We ran r²SCAN on In3PSb2 (No. 119) and found that its volume per atom is 31.8 Å3/atom.

We ran GGA-PBEsol on Cd6S5Se (C2/m) and found that its volume per atom is 20.1 Å3/atom.

When GeSb2Se4 (No. 166) (at 1 GPa) is calculated with r²SCAN+rVV10, the volume per atom is 25.1 Å3/atom.

When In2Al (I4/mcm) is calculated with r²SCAN, the volume per atom is 23.4 Å3/atom.

We ran r²SCAN on Mg2AsCl (No. 123) and found that its volume per atom is 20.1 Å3/atom.

When BaNiO3 (P63mc) (-3% uniaxial strain along [11-20]) is calculated with PET-OMat-S (machine-learned potential), the volume per atom is 13.4 Å3/atom. As measured, unstrained BaNiO3 (P63mc) has a volume of 13.20 Å³/atom (diffraction).

We ran r²SCAN on LiTiRhSi (F-43m) and found that its volume per atom is 13.1 Å3/atom.

When ScAl2N3 (No. 119) (+2% uniaxial strain along [001]) is calculated with BEEF-vdW, the volume per atom is 12.0 Å3/atom.

When HBr phase III is calculated with rVV10, the volume per atom is 21.4 Å3/atom. Experimentally, it has a volume of 23.36 Å³/atom (diffraction).

When Y2GeCl2 (No. 12) is calculated with rVV10, the volume per atom is 26.5 Å3/atom.

We ran PBE0+SOC on InAlGaAs2Sb (No. 8) and found that its volume per atom is 26.7 Å3/atom.

When Ta2HfSi3C6 (No. 156) is calculated with GGA-PBEsol, the volume per atom is 12.4 Å3/atom.